Computed values

Q: What does DFT-PBE give for trigonal Ti₂CrS₂Se₄ (P3m1, no. 156) (remark: doubtful: it includes the strain energy of another functional's geometry)?
A: The E_form is -0.99 eV/atom.

Task: estimate the SevenNet-l3i5 (machine-learned potential) result for hexagonal Ti₂SbP₂ (P6₃/mmc, no. 194) (remark: doubtful: it includes the strain energy of another functional's geometry).
Answer: E_form -0.48 eV/atom

Task: estimate the DFT-PBE result for InAlN2 (P3m1).
Answer: E_form -0.53 eV/atom

Task: estimate the vdW-DF-cx result for rhombohedral ZnSiO₃ (R32, no. 155) (remark: doubtful: it includes the strain energy of another functional's geometry).
Answer: E_form -2.19 eV/atom
Measurements on ZnSiO3 (phase not stated) find a formation enthalpy of -1260 kJ/mol (298 K).

Q: What does SevenNet-0 (machine-learned potential) give for orthorhombic Y₃TaO₇ (Cmme, no. 67)?
A: The E_form is -3.18 eV/atom.

Q: What does DFT-PBEsol give for Nb2As3 (C2/m)?
A: The E_form is -0.48 eV/atom.

Q: What does DFT-PBEsol give for orthorhombic Cs₂AgInBr₃Cl₃ (Cmcm, no. 63)?
A: The E_form is -1.35 eV/atom.

Q: What does DFT-PBE give for rhombohedral Hf₃O (R3̄c, no. 167)?
A: The E_form is -1.32 eV/atom.

Task: estimate the DFT-PBE result for rhombohedral TaSi₇C₈ (R3m, no. 160).
Answer: E_form -0.17 eV/atom

Q: What does PET-OMAD-S (machine-learned potential) give for Mg5Se2Te3 (R3m)?
A: The E_form is -0.96 eV/atom.

Q: What does PBE+U give for hexagonal Gd₃MnFeC₆ (P6₃/m, no. 176)?
A: The E_form is -0.22 eV/atom.

Task: estimate the DFT (LDA) result for cubic double perovskite Sr₂MnWO₆ (remark: doubtful).
Answer: E_form -2.83 eV/atom

Q: What does rev-vdW-DF2 give for tetragonal CsRbNaScF₆ (P4₂/mmc, no. 131)?
A: The E_form is -3.43 eV/atom.

Task: estimate the DFT-PBEsol result for PtGe (P63mc).
Answer: E_form -0.21 eV/atom
Measurements on PtGe (Pnma) find a formation enthalpy of -90.79 kJ/mol (direct synthesis calorimetry).

Q: What does PBEsol+D3(BJ) give for monoclinic Au₂AsPO₈ (C2, no. 5) (remark: doubtful: it includes the strain energy of another functional's geometry)?
A: The E_form is -0.93 eV/atom.

Task: estimate the MACE-MPA-0 (machine-learned potential) result for monoclinic InAuSb₂ (C2/m, no. 12).
Answer: E_form -0.02 eV/atom

Q: What does PET-OMat-S (machine-learned potential) give for PtZn3SiS2 (R-3m)?
A: The E_form is 0.13 eV/atom.

Task: estimate the PBEsol+D3 result for cubic ZnGa₂S₄ (Fd3̄m, no. 227) (remark: doubtful: it includes the strain energy of another functional's geometry).
Answer: E_form -0.89 eV/atom

Task: estimate the DFT-r2SCAN result for Mg10TlIn (C2).
Answer: E_form -0.04 eV/atom

Task: estimate the r2SCAN+rVV10 result for anti-Ruddlesden-Popper Sr4P2O (I4/mmm) (remark: doubtful: it includes the strain energy of another functional's geometry).
Answer: E_form -1.81 eV/atom

Q: What does WC give for rhombohedral CuZrN₂ (R3̄m, no. 166) (remark: doubtful)?
A: The E_form is -0.79 eV/atom.

Q: What does DFT-PBE give for orthorhombic Nd₃CoB₅P₂ (Cmcm, no. 63)?
A: The E_form is -0.34 eV/atom.

Task: estimate the SevenNet-l3i5 (machine-learned potential) result for orthorhombic HfZrVN₃ (Imm2, no. 44).
Answer: E_form -1.47 eV/atom

Q: What does SCAN give for wurtzite GaP (remark: doubtful: it includes the strain energy of another functional's geometry)?
A: The E_form is -0.44 eV/atom.
Measurements on GaP (F-43m) find a formation enthalpy of -103.2 kJ/mol (298 K, tin solution calorimetry).